DFT results

Ga6AlSb7 (R3); SCAN+rVV10; computed largest E$_{g}$ near the Fermi energy 0.328 eV; computed electronic gap between occupied and empty levels 0.328 eV
indium antimony telluride (#164), (10$\bar{1}$0) slab, 11.2 Å thick film; r2SCAN (remark: doubtful); density of electronic states g(E) within roughly 0.2 eV on either side of the Fermi level 0.335 states/eV per atom
rutile-type zirconium(IV) oxide (#136); HSE06; mean atomic volume 13 A^3/atom; vs measured: ZrO2 (P21/c): volume 11.72 Å³/atom (diffraction)
AuInSn (#216), neutral helium interstitial defect, cell size N$_{atoms}$ = 24; LAK (remark: doubtful); density of electronic states g(E) within roughly 0.4 eV on either side of the Fermi level 0.262 states/eV per atom
ordered In$_{0.5}$Ga$_{0.5}$F$_{3}$ (#148), (11$\bar{2}$0) slab, 12.9 Å thick film; HSE06; computed min. direct gap 5.432 eV
RuNiSi (#62); vdW-DF-C09; computed E$_{gap}$ 0.0 eV
ordered In$_{0.875}$Ga$_{0.125}$Se (#8); r²SCAN+D3(BJ)-ATM; computed min. direct gap 0.868 eV
Mg2RhSi (P63/mmc), neutral Si vacancy, 32-atom cell, from the pure elements; r²SCAN+D3(BJ)-ATM; E$_{form}$ 2.8 eV
SrMnF6 (R-3m); PET-OMat-S (machine-learned potential); lowest ω$_{opt}$(Γ) (< 0 if imaginary) 61.20 1/cm
Cs$_{2}$AgAuCl$_{4}$F$_{2}$ (#69); r2SCAN; formation enthalpy -1.5 eV/atom
CaGeO3 wollastonite (P-1); LDA (remark: doubtful: it includes the strain energy of another functional's geometry); formation enthalpy -2.6 eV/atom; vs measured: formation enthalpy -1280 kJ/mol (298 K, thermochemical tables)
Ca4GeP (P4/mmm), Cd substituting for Ca, 1 in 16; TASK; density of electronic states g(E) within roughly 0.4 eV on either side of the Fermi level 0.350 states/eV per atom
Ca2FeReO6 (P21/c), (010) surface, 5.5 Å film; PBEsol; ionization potential 4.5 eV
InGa$_{3}$Se$_{3}$S, two-dimensional structure; PBEsol+D3(BJ); electron affinity (EA) 4.2 eV
1T-TiS2 (P-3m1), Cd substituting for Ti, 1 in 9; rev-vdW-DF2 (remark: doubtful: it includes the strain energy of another functional's geometry); ΔE$_{sub}$ 4.9 eV
Ge$_{2}$SnF$_{8}$ (#12); r²SCAN+rVV10; mean atomic volume 15 A^3/atom